DFT results

Within r2SCAN, AlSi4C4N in P3m1 is found to have a bulk modulus of 223 GPa.
NdAg2Ge2 in I4/mmm was studied in r²SCAN, quasi-harmonic to first order, where its mean linear thermal expansion at 300 K by r2SCAN equals 16.0 10⁻⁶/K, its mean linear thermal expansion from 300 to 1000 K by r2SCAN equals 16.4 10⁻⁶/K, its mean Grüneisen parameter at 300 K by r2SCAN equals 2.16 and its thermal pressure coefficient at 300 K by r2SCAN equals 4.28 MPa/K.
Hf2ScN3 in No. 139 was studied in r2SCAN, where its formation energy equals -2.04 eV per atom.
Within G₀W₀@r²SCAN (with r²SCAN's spin-orbit coupling added), BeMg3Te4 in No. 215 is found to have a calculated least direct gap by G0W0 with spin-orbit coupling of 3.80 eV and a calculated excess of the least direct gap over the band gap by G0W0 with spin-orbit coupling of 0.02 eV.
Within r2SCAN, ScY2Cs3Se3S3 in No. 8 is found to have a formation energy of -2.01 eV per atom.
Within r2SCAN, La2Tm6CP6 in Fm-3m (remark: 4f moments left out) is found to have a largest atomic moment of 0.02 μB and a size of the spin polarisation at Fermi level of 6 %.
GeWO4 in P-421m was studied in r²SCANh, where its formation energy equals -1.89 eV per atom.
Within r2SCAN, BeCrC2 in No. 122 is found to have a bulk modulus of 173 GPa.
V2ScAgTe4 in No. 10 was studied in r2SCAN, where its net magnetic moment equals 0.00 μB per atom.
Within r²SCAN+rVV10, Li5Ga7Al3Sn5Sb5 in Pmm2 is found to have a shear modulus of 33 GPa and a Young's modulus of 81 GPa.
WNb3 in No. 71 was studied in r2SCAN, where its shear modulus equals 38 GPa and its Young's modulus equals 108 GPa.
SiO2 in C2/c was studied in r2SCAN, where its highest vibration at Γ, without the longitudinal shift equals 1237 cm⁻¹, its share of the strongest infrared line between 770 and 1250 cm⁻¹ in the strength of all equals 15 %, its strength of the strongest infrared line between 770 and 1250 cm⁻¹ equals 391 km/mol per formula unit, its strength per volume of all the infrared lines between 770 and 1250 cm⁻¹ equals 56.02 km/mol per Å³ and its strongest infrared line between 770 and 1250 cm⁻¹ equals 1099 cm⁻¹. In experiments on SiO2 (rutile (stishovite), P42/mnm), the highest zone-centre phonon is 967 cm⁻¹ (Raman scattering).
Within r2SCAN, Sm3Ni6Sb5 in P-6 is found to have a bulk modulus of 102 GPa.
LaZrN2 in R-3m was studied in r2SCAN, where its volume equals 14.6 Å³ per atom.
Within rev-vdW-DF2, Sb2PTe3I3 in No. 157 is found to have a net magnetic moment of 0.00 μB per atom.
MoBO4 in No. 141 was studied in r²SCAN+U, where its mean linear thermal expansion at 300 K in the full quasi-harmonic approximation by r2SCAN+U equals 3.1 10⁻⁶/K, its share of the positive part of the expansion at 300 K that modes with a negative Grüneisen parameter cancel, by r2SCAN+U equals 11 % and its thermoelastic relaxation strength at 300 K by r2SCAN+U equals 2.21 parts per thousand.
Within HSE06, PbBi12O20 in I23 is found to have a net magnetic moment of 0.00 μB per atom.
ordered Ta0.5Nb1.5O3 in No. 148 (temperature: 300, grain: 50) was studied in r2SCAN, where its lattice thermal conductivity along c at 300 K by the Boltzmann equation in r2SCAN equals 15.16 W/(m K) and its share of the lattice thermal conductivity in r2SCAN at 300 K that is left in grains of 50 nm equals 32 %.
Ta3SiO6 in No. 148 was studied in r²SCANh, where its electronic permittivity equals 6.10, its lowest optical vibration at Γ equals 128 cm⁻¹ and its highest vibration at Γ, with the longitudinal shift equals 830 cm⁻¹.
Zr2S in No. 194 was studied in r2SCAN, where its ratio of the second-greatest to the greatest of the three principal plasma energies equals 0.84, its share of sunlight that a flat surface absorbs equals 51 %, its transmittance of daylight through a film 10 nm thick equals 25 %, its plasmonic quality −ε1/ε2 at 633 nm equals 0.00, its reflectance at 633 nm equals 50 % and its contrast of the reflectance between polarisations at 633 nm equals 4 points.
Zn3Si2As6H4 in I212121 was studied in r²SCANh, where its calculated least direct gap equals 2.36 eV, its calculated band gap with spin-orbit coupling equals 2.19 eV, its density equals 4.21 g/cm³ and its energy above competing phases equals 52 meV/atom.
Within r²SCAN+rVV10, the (001) surface of SrZn2Sb2 in I4/mmm is found to have a work function of 2.21 eV.
Y3N2F2 in Cmcm was studied in r²SCAN+D4, from the optical spectrum, where its plasma energy of the free electrons equals 2.11 eV.
Within r2SCAN, W7N in Amm2 is found to have a bulk modulus of 333 GPa.
Al2SrAs2 in No. 194 was studied in r²SCAN with the gap of HSE06, with independent particles, where its film's extinction coefficient k at 365 nm equals 1.74 and its film's refractive index n at 365 nm equals 4.27.
Within HSE06, MnBaO3 in No. 185 is found to have a formation energy of -2.31 eV per atom.
Within HSE06, Cu2Ti3Nb2O12 in P-1 is found to have a calculated band gap of 2.00 eV.
Nb3LaO8 in No. 38 was studied in r2SCAN, where its bulk modulus equals 191 GPa.
Within r²SCAN+rVV10, Bi2Sr3Br2 in No. 129 is found to have a contrast of the reflectance between polarisations at 555 nm of 13 points.
an Ag2Ge2Sb2Se5S(001) slab in No. 7 was studied in r2SCAN, where its surface energy equals 0.27 J/m².
Within perturbation theory (r²SCAN), ordered GeTe0.75Se0.25 in No. 160 (temperature: 900, bands: hse06, carriers: electrons, doping: 19) is found to have an electronic permittivity, as AMSET was given it of 33.3.
Within r2SCAN, a La6Sr21O26(111) slab in No. 139 is found to have a surface energy of 0.65 J/m².